LDA run on Ge3Si in P3m1, (11-20) surface, 11.9 Å film, hydrogen-capped finished: E_vac − E_VBM = 4.15 eV
GGA-PBE run on SnGeO4 in P21/c, In substituting for Sn, 16.7% In finished: a = 5.558 Å, b-axis lattice constant = 4.701 Å, c-axis length = 5.565 Å, average distance from the dopant site to its 6 nearest neighbors = 2.144 Å, relative change in volume per atom = 0.805 %
LDA run on TiPtSiGe(100) surface in Pmn21, slab thickness = 5.5 Å (remark: doubtful: it includes the strain energy of another functional's geometry) finished: γ_surf = 1.85 J/m²
GGA-PBEsol run on ordered Hg0.6Zn0.4Se0.2Te0.8(11-20) surface in R3m, slab thickness = 4.4 Å finished: E_vac − E_VBM = 5.24 eV
rev-vdW-DF2 run on PdSeO3 in P21/m, freestanding sheet, number of layers: 2 finished: theoretical electronic band gap = 1.00 eV [experiment: PdSeO3 (P21/m): optical gap 2.71 eV (nanostructure, 2 layers, UV-vis absorption)]
r²SCAN+D3(BJ) run on MoSSe in P-6m2, neutral Se vacancy, 24-atom cell, from the pure elements finished: energy of formation = 2.94 eV
r²SCAN run on Hf4Zr4SiCN6 in P2/m (remark: doubtful: it includes the strain energy of another functional's geometry) finished: ΔE_mix vs. R-3m Hf2Zr2CN3 and R-3m Hf2Zr2SiN3 = 107.4 meV atom⁻¹
GGA-PBEsol run on Cs2Pt3S4 in Fmmm finished: mean clamped-ion dielectric constant = 6.329, n_∞ (orientational average) = 2.516
LDA run on WMoO6 in Pm, sheet, 1 layer (remark: doubtful: it includes the strain energy of another functional's geometry) finished: heat of formation = -2.30 eV atom⁻¹
GGA-PBE run on HfZrCN in R3m, Bi substituting for Zr, 25% Bi finished: a = 3.320 Å, c-axis length = 16.30 Å, average distance from the dopant site to its 6 nearest neighbors = 2.467 Å, relative change in volume per atom = 4.651 %
GGA-PBE run on ordered LiTa0.5Nb0.5O3 in Fm-3m (remark: doubtful: it includes the strain energy of another functional's geometry) finished: heat of formation = -2.53 eV atom⁻¹
MACE-MPA-0 (machine-learned potential) run on Ta2WSi6 in C222, (001) surface, 6.5 Å film finished: γ_surf = 2.06 J/m²
GGA-PBE run on Mg3Sc(111) surface in Pm-3m, slab thickness = 7.8 Å finished: γ_surf = 0.98 J/m²
PBE+D3(BJ) run on ordered W0.5Mo0.5PCl in P3m1, Te dopant on a Cl site (TeCl) (next to 3 Mo), substituted fraction x = 1/8 finished: a = 3.165 Å, c-axis length = 12.16 Å, average distance from the dopant site to its 3 nearest neighbors = 2.712 Å, relative change in volume per atom = 0.872 %
GGA-PBE run on TaNb2N3 in P-6m2, neutral Nb vacancy, 24-atom cell, from the pure elements finished: energy of formation = 3.71 eV
GGA-PBEsol run on ilmenite-type LiTaO3 finished: theoretical electronic band gap = 4.39 eV [experiment: LiTaO3 (R3c): band gap 4.7 eV]
HSE06 run on Sn2Ge3Se2Te3 in Cm, (010) surface, 8.3 Å film finished: theoretical electronic band gap = 1.00 eV
LDA run on PtPdNi2(110) surface in Pmmm, slab thickness = 6.5 Å finished: DOS near E_F (about ±0.2 eV) = 1.915 states/eV per atom, spin polarization ratio near the Fermi energy = -62.56 %, largest atomic spin magnetic moment = 0.863 μB
GGA-PBE run on tetragonal Fe2As, neutral As-on-Fe antisite defect (AsFe) (9-fold site), 24-atom host supercell finished: average nearest-neighbor outward relaxation at the defect site = 0.052 Å, maximum host-atom displacement = 0.172 Å
r²SCAN+rVV10 run on SrBiSbO6 in P312 finished: average volume per atom = 15.1 Å³/atom
GGA-PBE run on monoclinic InGaO3 in C2/m, Zn dopant on a Ga site (ZnGa), doped with 25% zinc (remark: doubtful: a missing or small moment may come from starting with too little spin, or none) finished: total spin moment per cell = 0.000 μB, largest atomic spin magnetic moment = 0.000 μB
PBE0@PBE run on vacancy-ordered double perovskite Rb2SnCl6(111) surface, slab thickness = 5.8 Å finished: E_vac − E_VBM = 8.31 eV
PBE+D3(BJ) run on SeS in C2 (remark: doubtful) finished: b-axis lattice constant = 4.159 Å, c-axis length = 7.207 Å
optB86b-vdW run on HfSe2, freestanding sheet finished: E_vac − E_VBM = 6.47 eV
GGA-PBEsol run on CoAuSb4 in P2/m finished: theoretical electronic band gap = 0.00 eV
GGA-PBEsol run on CsCNS(100) surface in Pnma, slab thickness = 8.2 Å (remark: doubtful: it includes the strain energy of another functional's geometry) finished: γ_surf = 0.11 J/m²
GGA-PBEsol run on ordered FeS0.5Se0.5 in P4mm, freestanding sheet, number of layers: 2 (remark: doubtful) finished: vacuum work function = 4.81 eV
GGA-PBEsol run on LiPd2Sn in Fm-3m, Fe substituting for Pd, 1 in 16 (remark: doubtful: it includes the strain energy of another functional's geometry) finished: substitution energy E_sub = 1.66 eV
SCAN run on AlN in I4/mmm, neutral O interstitial (O_i), biaxially strained by -2% in the (001) plane, supercell of 32 atoms, nitrogen-rich (remark: doubtful: it includes the strain energy of another functional's geometry) finished: energy of formation = 2.45 eV
PBE+D3(BJ) run on 2H-TaS2 in P63/mmc, freestanding sheet, number of layers: 2 finished: vacuum work function = 5.92 eV [experiment: TaS2 (P63/mmc): work function 5.6 eV]
MACE-MPA-0 (machine-learned potential) run on B20 MnSi in P213, (001) surface, 11.2 Å film finished: γ_surf = 1.97 J/m²
GGA-PBEsol run on MgHfB4 in Pmmm, Li substituting for Mg, 1 in 4 finished: substitution energy E_sub = 0.34 eV